| compound | space group | case | functional | enthalpy of formation [eV/atom] | expt. |
|---|---|---|---|---|---|
| tetragonal Ga4MnRu5 | P4/mmm, tetragonal | - | r²SCAN | -0.31 | - |
| B33 HfPt | Cmcm | - | r2SCAN+rVV10 | -1.21 | formation enthalpy = -226 kJ/mol (experimental value quoted from Gachon et al.) |
| hexagonal GaRhTa | P-62m, hexagonal | - | r²SCAN | -0.57 | - |
| face-centered cubic magnesium metal | - | - | r²SCAN | 0.02 | - |
| monoclinic ordered Mg1.875Hg0.125WO5 | Cm, monoclinic | - | r2SCANh | -2.55 | - |
| orthorhombic Cu3O6Pb | Cmmm, orthorhombic | - | r²SCAN | -0.73 | - |
| rhombohedral CaGa2I6 | R-3, rhombohedral | - | r2SCAN+rVV10 | -0.94 | - |
| calcium metasilicate perovskite | I4/mcm, tetragonal | - | HSE | -2.91 | CaSiO3 (wollastonite, P-1): formation enthalpy = -1630 kJ/mol (298 K, derived from reaction equilibria, phase equilibrium experiments) |
| X2-Sc2SiO5 | C2/c | - | PBE0 | -3.45 | - |
| rhombohedral Ba3Cr2S6 | R-3c, rhombohedral | - | HSE | -1.73 | - |
| cubic La4Pb3 | I-43d, cubic | - | r²SCAN | -0.85 | formation enthalpy = -489.1 kJ/mol (300 K, direct isoperibol calorimetry) |
| orthorhombic Ge2Si2Ti5 | Pnma, orthorhombic | no spin | r²SCAN | -0.79 | - |
| NOF | P212121 | - | r2SCAN+rVV10 | -0.51 | - |
| Co3Ga2 | R-3m | - | r²SCAN | -0.08 | - |
| triclinic Mo6O24Zn7 | P-1, triclinic | - | r2SCANh | -1.89 | - |
| trigonal ClZr2 | P-3m1, trigonal | - | r²SCAN | -0.63 | - |
| AlNTi2 MAX phase | - | - | r2SCAN+rVV10 | -1.33 | - |
| Mn2Al | I4/mmm | - | r²SCAN | -0.19 | - |
| Ti24SiC9PN6S | Cm | no spin | r²SCAN | -1.14 | - |
| LaAs5 | P21/m | - | r²SCAN | -0.59 | - |
| tetragonal Bi3O2Se3 | I4/mmm, tetragonal | - | r2SCAN+rVV10 | -0.80 | - |
| tetragonal Ge2LuNi2 | I4/mmm, tetragonal | - | r²SCAN | -0.65 | - |
| triclinic AsIn3Se4Zn | P1, triclinic | - | r2SCAN+rVV10 | -0.65 | - |
| CsCl-type AlPd | - | - | GGA-PBEsol | -0.90 | AlPd (phase not stated): formation enthalpy = -180 kJ/mol |
| orthorhombic O4PbTl2 | Pnma, orthorhombic | - | HSE | -0.65 | - |
| tetragonal ordered Cd0.25Zn0.75S | I-42m, tetragonal | - | r²SCAN | -0.93 | - |
| tetragonal AsCdK | P4/nmm, tetragonal | - | r²SCAN | -0.56 | - |
| tetragonal CuGa8In7Sb16 | I-42m, tetragonal | - | r2SCAN+rVV10 | -0.15 | - |
| monoclinic LiO12P3Sb2 | P21/c, monoclinic | - | r2SCAN+rVV10 | -2.13 | - |
| monoclinic Cd2Cl2P | P21/c, monoclinic | - | r2SCAN+rVV10 | -0.93 | - |
| monoclinic ordered CuGa0.5Al0.5O2 | P2/m, monoclinic | - | r²SCAN | -1.89 | - |
| BeCdGe2As4 | I-42m | - | HSE | -0.14 | - |